formula & space group & system & theory & result & measured \\
\hline
LaSF (lanthanum fluorosulfide) & No. 166 & - & HSE06 & calculated lowest direct band-gap energy E$_{dir}$ 4.076 eV & LaSF (P4/nmm): band gap 2.8 eV (optical absorption edge) \\
B3PAsSb & P3m1 & -0.75% biaxial strain in the (0001) plane & HSE06 & calculated lowest direct band-gap energy E$_{dir}$ 2.445 eV; strain energy 1.870 meV/atom; average in-plane stress (tensile positive) -2.745 GPa & - \\
Sc$_2$InAlN$_4$ & No. 6 & - & PBE0 & calculated lowest direct band-gap energy E$_{dir}$ 3.948 eV & - \\
NaGaAs & No. 12 & - & HSE06 & calculated lowest direct band-gap energy E$_{dir}$ 0.947 eV & - \\
Mg$_2$AgGaSe$_4$ & No. 121 & +1.12% shear deformation between [100] and [001] & LDA & calculated lowest direct band-gap energy E$_{dir}$ 1.218 eV & - \\
Sc4S3O4 & Amm2 & - & HSE06 & calculated lowest direct band-gap energy E$_{dir}$ 2.585 eV; harmonic mean of the directional hole effective masses 0.627 m0 & - \\
argutite (germanium dioxide) & - & - & DD-r2SCANH & calculated lowest direct band-gap energy E$_{dir}$ 4.697 eV & band gap 4.68 eV (rutile, 10 K, optical absorption) \\
KAsF$_4$ & No. 5 & - & r²SCAN & calculated lowest direct band-gap energy E$_{dir}$ 5.422 eV & - \\